First-principles data

formula, space group, case, theory, volume [Å³ per atom], measured
Nb2C, "P-3m1, trigonal", at 6 GPa, PBE, 14, -
Ta3Fe2Rh, "Cmmm, orthorhombic", -, PBE, 15, -
α-quartz SiO2, "P3221, trigonal", at 8 GPa, non-SCC DFTB (tight binding), 10, SiO2 (P3221) at ambient pressure: volume = 12.55 Å³/atom (diffraction)
α-MoB, -, biaxially strained by -2.4% in the (001) plane, LDA, 10, unstrained MoB (I41/amd): volume = 10.23 Å³/atom (diffraction)
CsRbSn2Cl6, "P4/mmm, tetragonal", -, PBEsol, 33, -
Ge3Sn3N8, "Pm, monoclinic", -, PBEsol, 14, -
MgO, Fm-3m, -0.8% uniaxial strain along [111], r2SCAN, 9, "unstrained MgO (Fm-3m): volume = 9.34 Å³/atom (296 K, diffraction)"
Cu2OSe, "P-4m2, tetragonal", biaxially strained by +1.6% in the (001) plane, PET-OMat-S (machine-learned potential), 16, -
Ni6MgAlC2, "P4/mmm, tetragonal", -, PET-OMAD-S (machine-learned potential), 11, -
Zn3S2Se, "Imm2, orthorhombic", biaxially strained by -1% in the (010) plane, MACE-MPA-0 (machine-learned potential), 21, -
Cd2STe, "R3m, rhombohedral", at 0.5 GPa, PBEsol, 29, -
Pt2Ni2GeSi3, Pm, +1.6% biaxial strain in the (100) plane, PBE, 14, -
SnPI, "P3m1, trigonal", -, PBE+D3(BJ), 28, -
NbWTi2O8, "P2/m, monoclinic", biaxially strained by -2% in the (010) plane, PBEsol, 11, -
NbMo2Si6, "C222, orthorhombic", -, MACE-MPA-0 (machine-learned potential), 14, -
Ni2In-type Cu2In, -, -, rev-vdW-DF2, 15, -
Cu2SbBr, "P3m1, trigonal", at 1 GPa, LDA, 22, -
WC-type NbN, -, -, PBEsol, 11, volume = 10.44 Å³/atom (diffraction)
HfZr3Se8, "P-4m2, tetragonal", at 1 GPa, GFN1-xTB (tight binding), 24, -
In4TeSeS2, "P3m1, trigonal", -, PET-OMAD-S+D3(BJ) (machine-learned potential), 27, -
YBi2O4Cl, P4/mmm, -, PET-OMat-S+D3(BJ) (machine-learned potential), 17, volume = 16.46 Å³/atom (diffraction)
Ag6AlSb, "Pmm2, orthorhombic", -, PBE, 19, -
SnGeSiN4, "Cm, monoclinic", biaxially strained by +0.5% in the (001) plane, PBEsol, 11, -
Ti3Zn, "Pmm2, orthorhombic", biaxially strained by -1.5% in the (001) plane, PBEsol, 16, -
PtSb4, "Ccce, orthorhombic", -, PBEsol, 25, -
CuAu-ordered Ga2PAs, -, -, PET-OMAD-S (machine-learned potential), 21, -
SrMgSe2, "P4/mmm, tetragonal", -, PBEsol, 26, -
PbMgSe2, "P3m1, trigonal", -, PBEsol, 32, -
PdMnSbBi, "P3m1, trigonal", biaxially strained by +0.75% in the (0001) plane, PBEsol, 21, -
TiHf2TaO8, "Pmmm, orthorhombic", -, LDA, 12, -
TiSiC2, "P3m1, trigonal", biaxially strained by +1.5% in the (0001) plane, r2SCAN, 12, -
CaSe2, "I4/mmm, tetragonal", uniaxially strained by +3% along [001], PET-MAD-S 1.6+D3(BJ) (machine-learned potential), 27, -